Simulation summary

According to rSCAN, SnSi7 (space group P-43m, #215) has a computed minimum direct energy gap of 0.391 eV.
At the rev-vdW-DF2 level, GeSc2Te4 (space group R-3m) shows an E_form of -0.29 eV atom⁻¹.
According to RPBE, Ca2BiTaO6 (space group P4/mmm, #123) has a computed band gap of 0.00 eV.
At the r2SCAN level, FeSbO4 (space group Cmmm) (+2.4% uniaxial strain along [010], other dimensions held) shows a total magnetic moment per atom of 0.00 μB/atom.
According to rev-vdW-DF2, WMoSe4 (space group P-6m2) has an a-axis lattice constant of 3.302 Å, a c-axis length of 13.06 Å, a D_calc of 8.019 g/cc, a ⟨dNN⟩ of 2.543 Å, a min. Se–1NN distance of 2.539 Å and a maximum first-shell Se–neighbour separation r_max of 2.546 Å.
According to rev-vdW-DF2, AlPS4 (space group P-42c, #112) (+3% biaxial (001) strain at constant perpendicular cell length) has a frequency of the lowest Γ-point optical mode (negative values denote imaginary frequencies) of 62.11 cm⁻¹.
At the r2SCAN level, Cu2GaAlO4 (space group P-3m1, #164) shows a computed band gap of 1.72 eV. In experiments on CuAl0.5Ga0.5O2 (alloy, R-3m), the band gap is 2.84 eV (optical absorption).
According to PET-OMat-S (machine-learned potential), a sheet of SnO (+3% uniaxial strain along a shortest lattice vector) has a strain energy per atom of 0.311 meV per atom and an in-plane uniaxial stress (+ tensile, − compressive) of 0.181 N/m.
At the HSE06@PBE level, KAuSeO6 (space group P312, #149) shows a computed minimum direct energy gap of 2.947 eV.
According to PBEsol, K4SnP2 (space group R-3m) (remark: without LO-TO splitting) has an ω_max(Γ) of 285 cm⁻¹.
At the MACE-MPA-0 (machine-learned potential) level, CoPdNi2 (space group R3m, #160) shows an E_form of 0.09 eV atom⁻¹.
At the PET-OMat-S (machine-learned potential) level, SrFe2PbO6 (space group P4/mmm, #123) shows a frequency of the lowest Γ-point optical mode (negative values denote imaginary frequencies) of 30.22 cm⁻¹.
At the LDA level, rock-salt AgCl (-0.5% equibiaxial strain in (001)) shows a static dielectric constant of 11.3. Measurements on unstrained AgCl (Fm-3m) find a static permittivity of 12.3 (at 2 MHz).
At the vdW-DF-cx level, HfTiSi2 (space group Cmmm) shows an electronic density of states near the Fermi level (within about 0.2 eV) of 0.498 states/eV per atom.
According to PET-MAD-S 1.6 (machine-learned potential), Ga3AlN2As2 (space group Cmm2, #35) has an E_form of -0.34 eV atom⁻¹.
At the PBE+D3(BJ) level, CuSnO2 (space group I4mm, #107) shows a vt (polycrystal) of 1.990 km s⁻¹ and a ΘD (elastic) of 267.2 K.
According to GW (G₀W₀@PBEsol), ZrSiO4 (space group Cmmm, #65) has a computed band gap of 3.29 eV. In experiments on ZrSiO4 (amorphous), the band gap is 6.0 eV.
According to LDA, GeSi3 (space group Imm2, #44) (+0.5% equibiaxial strain in (010)) has a mean atomic volume of 20.5 Å3/atom.
At the PBEsol level, Ga3YN4 (space group P-43m, #215) (lattice parameters set to Ga3InN4 values) shows a Poisson's ratio (Hill) of 0.376, a longitudinal sound velocity vl (polycrystalline) of 6.566 km s⁻¹, a vt (polycrystal) of 2.932 km s⁻¹ and a ΘD (elastic) of 426.4 K.
At the LDA level, CsRbLu2Se4 (space group P1) (remark: doubtful: it includes the strain energy of another functional's geometry) shows an E − E(C2/m ordering) of 0.108 meV per atom.
At the PBE level, MoFeP (space group Pnma) shows an E_form of -0.61 eV atom⁻¹.
According to PBEsol+SOC, Ge has an electronic density of states near the Fermi level (within about 0.2 eV) of 0.022 states/eV per atom.
At the HSE06 level, SiC (space group P3m1) shows a computed minimum direct energy gap of 3.907 eV. Measurements on SiC (3C, F-43m) find a smallest direct gap of 6.0 eV (298 K).
At the rev-vdW-DF2 level, β-SnS (ε_[001] = +0.8%, uniaxial) (remark: doubtful) shows a computed band gap of 0.41 eV. When unstrained SnS (Pnma) is measured, the band gap is 1.08 eV (300 K, optical absorption).
At the PBEsol level, TiNbGe2 (space group Cmmm) (+3.6% shear strain between [010] and [001]) shows a ⟨dNN⟩ of 2.596 Å, a min. Ti–1NN distance of 2.576 Å and a maximum first-shell Ti–neighbour separation r_max of 2.576 Å.
At the revPBE level, Mn3Zn (space group I4/mmm, #139) shows a mean atomic volume of 13.4 Å3/atom.
According to PBE, Hf2Zr3O10 (space group I4/mmm, #139) (-1% equibiaxial strain in (001)) has a directionally averaged hole effective mass (harmonic mean) of 0.743 m₀, a strain energy per atom of 4.499 meV per atom and a mean in-plane normal stress in the tension-positive convention of -6.202 GPa.
At the HSE06 level, NiSO4 (space group Cmcm, #63) shows a largest local spin magnetic moment μ_spin of 1.767 Bohr magnetons. Experiment gives NiSO4 (Cmcm) an ordered moment of 2.1 μB (orthorhombic, for Ni, 4.2 K).
At the PET-OMAD-S (machine-learned potential) level, HfZrS4 (space group P-4m2, #115) shows a mean atomic volume of 19.9 Å3/atom.
According to PBE, tetragonal BaTiO3 (ε_[001] = -2%, uniaxial) has a mean transverse normal strain of 0.433 %.
At the PBE level, MgCd2Zn3O6 (space group C222, #21) shows an E_form of -1.47 eV atom⁻¹.
At the WC level, MnFe (space group Pm-3m, #221) (ε_[111] = +3%, uniaxial) shows an electronic density of states near the Fermi level (within about 0.2 eV) of 1.154 states/eV per atom, a Fermi-surface average of vF of 3.024 10⁵ m/s, a spin polarisation near the Fermi level of 52.59 % and a largest local spin magnetic moment μ_spin of 1.647 Bohr magnetons.